Compound & Symmetry & Functional & V/N [A^3/atom] & experimental value \\
\hline
PtScSn & P-62m & DFT (r2SCAN) & 19.5 & PtScSn (P-62c): volume 19.13 Å³/atom (diffraction) \\